{"formula": "rutile WO₂", "sg": "P4₂/mnm, #136", "observed": "WO2 (P21/c): volume = 11.09 Å³/atom (diffraction)", "xc": "DFT (LDA)", "volume [Å³/atom]": 10.7}